First-principles data

compound & space group & case & theory & remark & atomic volume [Å³/atom] & measured \\
\hline
Ba4AgP & P2/m & - & SG4 & - & 48.2 & - \\
Sb3AsBi12 & R3m & - & rev-vdW-DF2 & - & 34.8 & - \\
TaPtF$_6$ & Fm$\bar{3}$m & - & r²SCAN & - & 20.3 & - \\
Sn$_2$MgCaO$_6$ & Pmn2$_1$ & - & rigid-ion Morse (force field) & - & 11.7 & - \\
NbO & Pm-3m & - & PET-MAD-S 1.6 (machine-learned potential) & - & 12.6 & volume = 12.44 Å³/atom (diffraction) \\
VNbSSe$_3$ & P3m1 & - & rev-vdW-DF2 & - & 19.9 & - \\
PbPd6Bi & Cmmm & Cmmm order & r²SCAN & - & 17.0 & - \\
CS$_2$ & P4$_2$/mnm & - & PET-MAD-S 1.6+D3(BJ) (machine-learned potential) & doubtful: it relaxed to a cell whose proportions differ from the given one's by over 8% & 26.6 & - \\
AlSe & I4/mmm & - & PBEsol & - & 19.7 & - \\
Sc2VAsO8 & I-4 & - & r²SCAN & - & 10.4 & - \\
TbNaO$_2$ & R$\bar{3}$m & - & rMS-RPBEl & - & 14.5 & - \\
Fe3CoPtNi5 & Pm & - & EAM (force field) & - & 11.3 & - \\
WSrBa$_2$Se$_6$ & C2/m & - & PET-MAD-S 1.6 (machine-learned potential) & - & 30.2 & - \\
CuGe$_2$SSe$_2$ & P3m1 & - & SOGGA11 & - & 18.2 & - \\
PtRaCl$_6$ & R$\bar{3}$m & - & PET-MAD-S 1.6 (machine-learned potential) & - & 27.3 & - \\
Mo$_4$Hf$_3$ & I4/mmm & - & PET-MAD-S 1.6 (machine-learned potential) & - & 17.9 & - \\
Rh7Al & Fm-3m & -1.5% biaxial strain in the (001) plane & GFN1-xTB (tight binding) & - & 13.3 & - \\
ZrTaNb & P3m1 & -1.2% biaxial strain in the (0001) plane & r²SCAN & - & 19.3 & - \\
Pd$_3$Np & P6$_3$/mmc & - & MACE-MPA-0 (machine-learned potential) & - & 17.9 & Pd3Np (Pm-3m): volume = 16.84 Å³/atom (diffraction) \\
Sr2TeSe2 & I4/mmm & at 4 GPa & PET-MAD-S 1.6+D3(BJ) (machine-learned potential) & - & 27.5 & - \\
BiYLa$_2$O$_4$Te$_2$ & Amm2 & - & r²SCAN & - & 21.1 & - \\
Sc$_2$GeO$_4$ & R$\bar{3}$m & pressurized to 4.5 GPa & r²SCAN & - & 12.3 & - \\
ZrSi$_5$CGe$_5$ & P3m1 & - & PET-OMat-S (machine-learned potential) & - & 20.4 & - \\
Ag$_2$TlRbTe$_2$ & P$\bar{3}$m1 & - & PET-MAD-S 1.6 (machine-learned potential) & - & 32.3 & - \\
C$_2$H$_4$S$_2$ & Pna2$_1$ & - & r2SCAN+D4 & - & 13.9 & - \\
Pd$_2$MgCaSi$_2$ & P$\bar{3}$m1 & uniaxial strain ε = +0.5% along [11$\bar{2}$0] & PET-OMAD-S (machine-learned potential) & - & 17.8 & - \\
AgLaO2 & R-3m & - & r2SCAN+D3(BJ) & - & 19.2 & - \\
Ti2CuAl & P21/m & +1.2% uniaxial strain along [100] & PBEsol & - & 15.0 & - \\
MnNiCa$_3$O$_6$ & R$\bar{3}$c & -1.2% isotropic strain within the (11$\bar{2}$0) plane & r²SCAN & not the ground state & 11.3 & - \\
AlScAg$_2$S$_2$Te$_2$ & C2 & - & r²SCAN & - & 27.0 & - \\
Cd$_4$Hg$_2$S$_3$Se$_3$ & P3m1 & - & Stillinger-Weber (force field) & - & 26.3 & - \\
SrTiO3 & I4/m & - & PBEsol & - & 13.9 & SrTiO3 (Pm-3m): volume = 11.91 Å³/atom (diffraction) \\